Calculated properties

the (110) VAu₄ surface in I4/m, #87 (13.8 Å film) was studied in rSCAN, where its magnetization M equals 0.5 μ_B/atom.

Within WC, N substituting for O (2-fold site) in Ba2LaCu2TaO8 in P4/mmm (1 in 16) (remark: doubtful: it includes the strain energy of another functional's geometry) is found to have a ΔE_sub of 4.6 eV.

Within PET-OMAD-S (machine-learned potential), SbVO₄ in P4/nbm, #125 is found to have a maximum phonon frequency at Γ (simulation cell) of 751.5 cm-1.

the (010) Ge₂Sb₂Te₅ surface in Cm, #8 (9.0 Å film) was studied in AM05, where its computed band gap E_g equals 0.0 eV. In experiments on Ge2Sb2Te5 (hexagonal), the optical gap is 0.5 eV (degenerate p-type, Burstein-Moss shifted).

Within PBEsol, the (001) surface of KNaTe in Pnma (14.1 Å film) is found to have a valence band maximum below the vacuum level of 3.6 eV.

Within PBEsol, Hf2ZrMoPb2 in C2/m is found to have a unit-cell parameter a of 15.81 Å, a unit cell dimension b of 3.727 Å and a length of lattice vector c of 4.619 Å.

Within RPBE, the (100) surface of Ga4AlP5 in I-4m2 (3.9 Å film) is found to have a valence band maximum below the vacuum level of 5.5 eV.

The (110) surface of chalcopyrite AgInS2 in I-42d (4.2 Å film) was studied in HSE06@PBE, where its valence band maximum below the vacuum level equals 6.9 eV.

Ti₄CN₃ in Pm-3m, #221 was studied in LDA, where its density of electronic states g(E) within roughly 0.4 eV on either side of the Fermi level equals 0.339 states/eV per atom, its polycrystalline shear modulus in the Voigt-Reuss-Hill approximation equals 232.5 GPa, its Hill-averaged Young's modulus equals 560.8 GPa, its enthalpy of mixing ΔH_mix from the Fm-3m end members TiN and TiC equals -28.40 meV/atom, its Poisson's ratio (Voigt–Reuss–Hill average) equals 0.206 and its longitudinal acoustic velocity (polycrystalline average) equals 10.65 km/s.

Within PBE, a nanosheet of Bi₂Te₃ in R-3m, #166 (2 layers) is found to have a computed band gap E_g of 0.6 eV. Experiment gives Bi2Te3 (rhombohedral tetradymite, R-3m) a band gap of 0.14 eV (film, 10 layers, 300 K, ARPES).

Within PBEsol, the (11-20) GaAlO₃ surface in R3c, #161 (7.3 Å film) is found to have a valence band maximum below the vacuum level of 7.1 eV.

Selenium replacing antimony (SeSb) in Al₄P₂AsSb in R3m, #160 (1 in 4) was studied in PBEsol (remark: doubtful), where its net magnetic moment of the simulation cell (spin only) equals 0.001 Bohr magnetons and its highest spin moment of any atom equals 0.000 Bohr magnetons.

Within rev-vdW-DF2, a neutral platinum monovacancy (VPt) in Sn₂PtS₆ in P-3m1, #164 (36-atom cell, from the pure elements) (remark: doubtful: it includes the strain energy of another functional's geometry) is found to have an energy of formation of 3.8 eV.

Within PBE, Li₃NbS₄ in P-43m, #215 is found to have an enthalpy of formation of -1.2 eV per atom.

Within PBEsol, InAlPAs in R3m, #160 (under +3% of biaxial strain in the (0001) plane (on the ordered crystal's own axes)) is found to have a unit-cell parameter a of 4.195 Å and a length of lattice vector c of 19.73 Å.

Titanium replacing chromium (TiCr) in CdCr₂Se₄ in I4₁/amd, #141 (1 in 8) was studied in PBE0 (remark: doubtful), where its computed maximum bandgap in the neighbourhood of the Fermi energy equals 1.822 eV. Experiment gives undoped CdCr2Se4 (Fd-3m) a band gap of 1.16 eV (20 K).